SrLaPSe (R3m) by revM06 => computed min. direct gap 3.268 eV
magnesium zinc tin oxide (Mg₃Zn₃SnO₈) (C2/m) by r2SCAN meta-GGA => conduction-band effective mass 0.28 m₀
In2BC2 (I4/mmm) by HSE06 hybrid DFT => lowest zone-centre optic mode frequency (negative when imaginary) 90.62 cm^-1
VCu2 (Immm), on the lattice of VNi2 by DFT-LDA => density of states within about 0.2 eV of the Fermi energy 0.819 states/eV per atom, mean Fermi speed 2.614 10⁵ m/s
CaAlSiN₃ (P2₁) by optB88-vdW => computed energy band gap 3.37 eV [observed: CaAlSiN3 (orthorhombic, Cmc21): band gap 4.91 eV]
Mg₂GeO₄ (P3̄m1) by rigid-ion Morse (force field) (remark: without LO-TO splitting) => highest optical phonon frequency at Γ 883 cm^-1 [observed: Mg2GeO4 (Fd-3m): highest zone-centre phonon 777 cm⁻¹ (powder, Raman)]
MgHg3Te4 (P-4m2) by HSE06 hybrid DFT (remark: without LO-TO splitting) => highest optical phonon frequency at Γ 260 cm^-1
In-Al-Bi compound InAlBi₂ (I4̄2d) by r2SCAN meta-GGA (remark: without LO-TO splitting) => highest optical phonon frequency at Γ 284 cm^-1
tungsten nitride (WN₂) (P6̄m2), -1.2% biaxial strain in the (10-10) plane by HSE06 hybrid DFT => computed min. direct gap 2.131 eV
calcium rhodium fluoride (CaRhF₆) (R3̄) by DFT (PBEsol) => formation enthalpy -2.43 eV/atom
AlSbO₄ (P3₁21) by r2SCAN+D4 => cell volume per atom 14.9 A^3/atom
Cd₅S₄Se (Cm), +4.5% uniaxial strain along [010], other dimensions held by HSE06 hybrid DFT => computed energy band gap 1.77 eV
PbCd5S6 (R3) by r2SCAN meta-GGA => direction-averaged optical dielectric constant 5.661, polarization-averaged long-wavelength refractive index 2.379
cesium potassium molybdenum fluoride (Cs₂KMoF₆) (Fm3̄m) by HSEsol => computed energy band gap 4.05 eV
Ga₅Al₂SbAs₆ (R3m) by HISS+SOC => computed energy band gap 0.74 eV
Nb-Ti-Mo compound Nb₂TiMo₂ (I4/mmm) by DFT (PBEsol) => (ρλ)_ab 5.274 10⁻¹⁶ Ω m², c-axis resistivity–mean free path product 8.731 10⁻¹⁶ Ω m², ν_VRH 0.358, speed of sound (longitudinal, polycrystalline) 5.661 km s⁻¹, aggregate shear-wave velocity VS 2.663 km s⁻¹, θD from elastic constants 352.2 K
Sr₂Ru₂NiIrAs₄ (C222), -1.2% biaxial strain in the (010) plane by r2SCAN meta-GGA (remark: without LO-TO splitting) => highest optical phonon frequency at Γ 284 cm^-1
KAg3ZrSe4 (P-43m) by DFT (PBEsol) => computed energy band gap 1.10 eV
hafnium zirconium vanadium silicide (HfZrV₂Si₂) (I4mm) by r2SCAN meta-GGA => mass per unit volume 7.357 g/cm3, average nearest-neighbour interatomic distance 2.614 Å, lattice parameter a 3.677 Å, unit cell dimension c 14.29 Å, mean bond length between the V site and its 8 nearest neighbours 2.586 Å
Cu2Si (P-62m) by HSE06 hybrid DFT => cell volume per atom 12.4 A^3/atom
CsRbLi2Br4 (Amm2) by r2SCAN meta-GGA => cell volume per atom 33.2 A^3/atom
Ta-Pd compound TaPd₃ (Pmmn) by MACE-MPA-0 (machine-learned potential) => Hill-averaged shear modulus GH 75.11 GPa, VRH-averaged elastic modulus E 200.3 GPa, ν_VRH 0.333, speed of sound (longitudinal, polycrystalline) 4.740 km s⁻¹, aggregate shear-wave velocity VS 2.369 km s⁻¹, θD from elastic constants 317.2 K
TbSBr (Pmmn) by rVV10 (remark: not the ground state) => cell volume per atom 29.5 A^3/atom
mercury tin lead arsenide (Hg₂SnPbAs₄) (I4̄2m), on the lattice of Hg2SnGeAs4 by HSE12s => computed energy band gap 0.00 eV